First-principles data

When CuInS2 (I-42d) is measured, the formation enthalpy is -221.7 kJ/mol, or -0.5744 eV/atom. With DFT (r2SCAN), we obtain for chalcopyrite CuInS2 in I-42d a heat of formation of -0.66 eV/atom.
Calculations on Li4CuAsBrCl in Imm2 with hybrid DFT (HSE06) yield a heat of formation of -1.05 eV/atom.
Calculations on BeZnO2 in I-42d with hybrid DFT (HSE06) yield a heat of formation of -2.18 eV/atom.
With DFT (r2SCAN), we obtain for MnNi5 in P4/mmm (remark: not the ground state) a heat of formation of -0.04 eV/atom.